According to r2SCAN+D3(BJ), InGa3Se4 [P3m1] has a conduction-band effective mass of 0.14 mₑ.
According to PBE, LaSrRbTeO6 [F-43m] (ε_biax = -0.8% in the (111) plane) (remark: doubtful: the cells may differ in a second way, such as a distortion that only some of them made, so their differences needn't come from the stated change) has a ΔE vs. the undeformed cell of -6.395 meV/atom and an avg. in-plane stress (+ = tension) of 1.240 GPa.
At the PBE level, LaLuO3 (lanthanum lutetium oxide) [P3m1] (ε_biax = +2.4% in the (0001) plane) shows an atomic volume of 15 Å³/atom.
According to rigid-ion Morse (force field), GeSi2O6 [C2] (ε_biax = +1% in the (100) plane) has an atomic volume of 14 Å³/atom.
According to PBE, nickel orthosilicate spinel ((001)-layered antiferromagnetic order) has a highest spin moment of any atom of 1.584 μ_B and a total energy relative to the FM-initialised calculation of 16.56 meV per Ni atom. Experiment gives Ni2SiO4 (Pnma) an ordered moment of 2.03 μB (for Ni, 2 K, neutron powder diffraction).
According to PBE, CuAuCsBr3 [Ama2] (constrained to the CsAuCuI3 lattice) has a calculated band gap of 0.7 eV.
At the PBE level, Ge3Si3N8 [Cc] (at 20 GPa) shows a conduction-band effective mass of 0.44 mₑ.
According to GFN1-xTB (tight binding), Ga5P2As2Sb [Cm] (-4.5% biaxial strain in (001), no Poisson relaxation) has a ΔE vs. the undeformed cell of 49.30 meV/atom and an avg. in-plane stress (+ = tension) of -8.083 GPa.
At the PBE level, ScTe2Sb3Se [R3m] (-2% biaxial strain in the (10-10) plane) shows a c of 38.72 Å, a crystallographic density Dx of 6.105 g/cm3, a mean nearest-neighbour distance of 2.929 Å, a shortest center-to-vertex distance in the Sb coordination polyhedron of 2.844 Å, a distance from antimony to the furthest atom in its first coordination sphere of 3.298 Å and a strain perpendicular to the (10-10) plane of 2.324 %.
At the PBE level, InCd [Pmmn] (-4.5% biaxial strain in (001), no Poisson relaxation) shows a DOS within ~0.2 eV of EF of 0.373 states/eV per atom.
According to PBE, a sheet of TaSSe (+4% biaxial strain in its plane) has a DOS within ~0.2 eV of EF of 0.888 states/eV per atom, a ΔE vs. the undeformed cell of 43.91 meV/atom and an average in-plane stress σ2D (+ tensile, − compressive) of 4.896 N/m.
According to non-SCC DFTB+LJ (tight binding), hexagonal boron nitride (uniaxial strain ε = -2% along [11-20]) has a calculated band gap of 3.4 eV. As measured, unstrained BN (hexagonal, P63/mmc) has a band gap of 5.95 eV.
According to rSCAN, HfTi2VSe8 [P2] has a net magnetic moment μ of 0.1 μB per atom.
According to rev-vdW-DF2, Nb2Si2Ge3C [Fmm2] (remark: doubtful: it includes the strain energy of another functional's geometry) has a formation enthalpy of 0.3 eV atom⁻¹.
At the PBE level, Hf4ZrC2N3 [Imm2] (+3% biaxial strain in the (001) plane, other dimensions held) shows a mean nearest-neighbour distance of 2.311 Å, a shortest center-to-vertex distance in the N coordination polyhedron of 2.286 Å and a distance from nitrogen to the furthest atom in its first coordination sphere of 2.366 Å.
According to rSCAN, BaAl2ZrO6 [P4/mmm] has a calculated band gap of 2.0 eV.
According to MACE-MPA-0 (machine-learned potential), YMnCo [Imma] (+1% biaxial strain in the (001) plane) has a ΔE vs. the undeformed cell of 0.825 meV/atom and an avg. in-plane stress (+ = tension) of 0.791 GPa.
According to revPBE, a two-dimensional crystal of PbSnSSe has a hole effective mass (harmonic mean over directions) of 0.192 mₑ.
According to PBE, PbSb2O6-type SrSb2O6 [P-31m] (-1.5% biaxial strain in the (0001) plane) has a cell length a of 5.273 Å, a c of 5.541 Å, a crystallographic density Dx of 5.316 g/cm3, a mean nearest-neighbour distance of 2.072 Å, a shortest center-to-vertex distance in the Sr coordination polyhedron of 2.564 Å and a distance from strontium to the furthest atom in its first coordination sphere of 2.564 Å. As measured, unstrained SrSb2O6 (P-31m) has a = 5.272, c = 5.366 Å (294 K, diffraction).
At the PBE level, Ca2NH [P-3m1] shows an atomic volume of 17 Å³/atom. When Ca2NH (Fd-3m) is measured, the volume is 16.28 Å³/atom (293 K, diffraction).
According to PBEsol, Co3PtSi8 [Pmmm] has an atomic volume of 13 Å³/atom.
At the PBEsol level, NiCo2Si6 [P-3m1] shows a DOS within ~0.2 eV of EF of 0.222 states/eV per atom.
According to r²SCAN, CrKO2F [P2_1/m] has a net magnetic moment μ of 0.4 μB per atom.
According to GFN1-xTB (tight binding), SnSi9 [I-4m2] has an elastic tensor component C13 of 62.02 GPa, an elastic tensor component C33 of 123.8 GPa and an elastic tensor component C44 of 46.93 GPa.
At the PET-OMat-S (machine-learned potential) level, YAlN2 [P-3m1] shows a shear modulus (VRH average) of 96.46 GPa, a modulus of elasticity (Hill average) of 245.0 GPa, an elastic tensor component C11 of 317.1 GPa, an elastic tensor component C12 of 129.4 GPa, an elastic tensor component C13 of 72.85 GPa and an elastic tensor component C33 of 415.2 GPa.
According to PBE, SnHgK2Br6 [P4/mmm] has an atomic volume of 38 Å³/atom.
According to PBE, alpha-cristobalite silica [P4_12_12] (uniaxial strain ε = -1% along [110]) (remark: without LO-TO splitting) has a highest phonon wavenumber at q = 0 (without LO–TO splitting) of 1172 cm^-1. When unstrained SiO2 (P41212) is measured, the highest zone-centre phonon is 1196 cm⁻¹ (powder, infrared spectroscopy).
According to r²SCAN, orthorhombic barium fluoride [Pnma] has a calculated smallest direct gap of 7.748 eV. Experiment gives BaF2 (Fm-3m) a smallest direct gap of 11.0 eV (far-UV reflectance).
At the SevenNet-0 (machine-learned potential) level, PtNi7Ge7Si [Cm] (remark: without LO-TO splitting) shows a highest phonon wavenumber at q = 0 (without LO–TO splitting) of 312 cm^-1.
At the r²SCAN level, wurtzite aluminum nitride [P6_3mc] (+3% [11-20] uniaxial strain, lateral dimensions fixed) shows a hole effective mass (harmonic mean over directions) of 0.668 mₑ, a ΔE vs. the undeformed cell of 11.28 meV/atom and a uniaxial stress σ (positive in tension) of 11.49 GPa.
At the PBEsol level, LiBi [P4/mmm] shows a cell length a of 3.331 Å, a c of 4.163 Å, a crystallographic density Dx of 7.763 g/cm3, a mean nearest-neighbour distance of 3.143 Å, a shortest center-to-vertex distance in the Li coordination polyhedron of 3.143 Å and a distance from lithium to the furthest atom in its first coordination sphere of 3.331 Å. Experiment gives LiBi (P4/mmm) a = 3.37, c = 4.26 Å (α) and a density of 7.43 g/cm³ (tetragonal, X-ray).
According to HSE06@PBE, SiGe [I2_12_12_1] has a calculated band gap of 1.0 eV. Experiment gives Si0.5Ge0.5 (alloy, amorphous) an optical gap of 1.43 eV (film, hydrogenated a-Si,Ge:H, about 50 at.% Ge, magnetron sputtered, Tauc plot).